CaY2Ag2Au (I4mm, tetragonal) by optB88-vdW -> ΔEf -0.6 eV per atom
gallium monoxide (Imm2, orthorhombic), +0.5% strain applied along the [010] axis by DFT (LDA) -> strain energy per atom 0.112 meV/atom, uniaxial stress (tension positive) 0.415 GPa
rubidium hexafluorotitanate (Fm-3m, cubic) by DFT (LDA) -> ΔEf -3.5 eV per atom
Au5Cu (P4/mmm, tetragonal) by r2SCAN+SOC -> volume per atom 16 Å³ per atom
Zn3GaAlS6 (R3m, rhombohedral) by MACE-MPA-0 (machine-learned potential) -> ΔEf -0.8 eV per atom
cubic boron nitride, +1% strain applied along the [001] axis by DFT-PBEsol (remark: without LO-TO splitting) -> highest phonon wavenumber at q = 0 (without LO–TO splitting) 1041 cm^-1; vs experimental value: unstrained BN (zinc blende, F-43m): highest zone-centre phonon 1055 cm⁻¹ (UV Raman)
ZnIn2SiO6 (R3) by MACE-MPA-0 (machine-learned potential) -> ΔEf -2.0 eV per atom
KAgTe (P-6m2, hexagonal) by DFT-r2SCAN -> ΔEf -0.8 eV per atom
MgMn3STe3 (C2, monoclinic) by PBEsol+DMFT -> maximum long-time d-shell magnetic moment in the paramagnetic phase 4.791 μB, largest unscreened (instantaneous) d-shell local moment 4.813 μB
CaAlNi4 (F-43m, cubic), keeping the CaMgNi4 lattice by DFT-PBEsol -> theoretical electronic band gap 0.0 eV
ScAl3N4 (Amm2, orthorhombic), at p = 8 GPa by DFT-PBEsol -> theoretical electronic band gap 2.8 eV
AgCuSb (F-43m, cubic), (001)-plane biaxial strain: -4.5% by DFT-HSE06 (remark: without LO-TO splitting) -> highest phonon wavenumber at q = 0 (without LO–TO splitting) 186 cm^-1